Calculated properties

PBE gives the F_O defect in HfO2 in P42/nmc (doped with 6.25% fluorine and biaxially strained by -3% in the (001) plane) (remark: doubtful: the moment doesn't fit the electron count, so bands are partly filled on this k-mesh) a computed maximum bandgap in the neighbourhood of the Fermi energy of 4.455 eV and a computed ε(lowest unoccupied) − ε(highest occupied) of 0.000 eV. As measured, undoped HfO2 (amorphous) has a band gap of 5.7 eV (electron energy loss spectroscopy).

MACE-MPA-0 (machine-learned potential) gives the NbP (110) surface in I41md (film 3.5 angstroms in thickness) a surface formation energy of 1.80 J/m^2.

PBE predicts that the V_Zn^× defect in ordered Mg0.75Zn0.25O in Cmmm (32-atom simulation cell) has a computed maximum bandgap in the neighbourhood of the Fermi energy of 3.768 eV and a computed ε(lowest unoccupied) − ε(highest occupied) of 0.000 eV.

PBEsol predicts that the V_N^× defect (next to 3 Ti and 3 Zr) in HfZrTiN3 in P3m1 (pure-element reservoirs, 24-atom supercell) has a formation energy of 3.24 eV.

r2SCAN gives the W2MoSi6 (100) surface in C2/m (film 11.7 angstroms in thickness) a mean nearest-neighbour (NN) spacing of 2.543 Å, a slab thickness between the outermost nuclei of 10.21 Å and a minimum interatomic distance of 2.496 Å.

PBEsol predicts that a neutral Te vacancy (next to 4 Mg) in Mg2ZnSTe2 in P3m1 (24-atom cell, from the pure elements) (remark: doubtful: it includes the strain energy of another functional's geometry) has a formation energy of 3.08 eV.

PBEsol predicts that K2HgO2 in I4/mmm has an a-axis lattice constant of 3.892 Å, a unit-cell edge length c of 13.95 Å, a D_calc of 4.886 g/cm^3, a mean nearest-neighbour (NN) spacing of 2.239 Å and an average bond length from K to its 5 closest atoms of 2.749 Å. Experimentally, K2HgO2 (I4/mmm) has a = 3.928, c = 13.88 Å (diffraction).

PBEsol predicts that the (11-20) surface of IrAl3 in R-3m (5.8 Å film) has an E_vac − EF of 4.43 eV.